Calculated properties

(100)-oriented LuZnSn$_{2}$ surface [#129], d$_{slab}$ = 8.5 Å by HSE06 → theoretical band gap E$_{g}$ 0.00 eV
(100)-oriented TaMo surface [#129], d$_{slab}$ = 6.4 Å by vdW-DF3-opt1 → work function φ 4.17 eV
SrCaNF [R3m] by PET-MAD-S 1.6 (machine-learned potential) → formation energy from the elements -2.18 eV/atom
VPdS2 [P-6m2], neutral S-on-Pd antisite, 36-atom cell by HSE06 → density of states within about 0.4 eV of the Fermi energy 0.372 states/eV per atom
Mo2VReS8 [Cm], N substituting for S (site 6 of 8), 1 in 16 by PET-OMat-S (machine-learned potential) (remark: doubtful: it includes the strain energy of another functional's geometry) → substitutional energy 1.30 eV
B2 PtAl [#221] by HSE06 → theoretical band gap E$_{g}$ 0.00 eV [experiment: PtAl (cubic chiral B20 (FeSi type), P213): band gap 0 eV (metallic, no gap)]
(110)-oriented Zr$_{3}$Ti$_{2}$Zn surface [#123], d$_{slab}$ = 4.3 Å by HSE06 (remark: doubtful: it includes the strain energy of another functional's geometry) → E$_{surf}$ 1.47 J m⁻²
(001)-oriented Fe$_{2}$Pt$_{2}$Ni$_{5}$ surface [#12], d$_{slab}$ = 18.7 Å by PBEsol → nearest-neighbor distance averaged over all atoms 2.452 Å, z$_{max}$ − z$_{min}$ of the slab's atomic positions 16.56 Å, min. internuclear distance 2.406 Å
Cd3Zn3S4Se2 [P-4m2], neutral Zn vacancy (next to 4 S), 24-atom cell by PBEsol (remark: doubtful: the moment doesn't fit the electron count, so bands are partly filled on this k-mesh) → theoretical largest spacing between adjacent energy levels near the Fermi level 1.135 eV, theoretical ε(lowest unoccupied) − ε(highest occupied) 0.000 eV
NiAs-type MgTe [P63/mmc], (11-20) surface, 12.5 Å film by PBEsol → E$_{vac}$ − E$_{VBM}$ 5.67 eV
Sn$_{2}$Ge$_{3}$SiN$_{8}$ [#160], neutral $\mathrm{Sn_{Ge}}$ defect, pure-element reservoirs, 28-atom supercell by r2SCAN+D3(BJ) (remark: doubtful: it includes the strain energy of another functional's geometry) → E$_{f}$ 0.71 eV
Zr$_{3}$Sb$_{4}$ [#139] by PBEsol → density of states within about 0.4 eV of the Fermi energy 0.524 states/eV per atom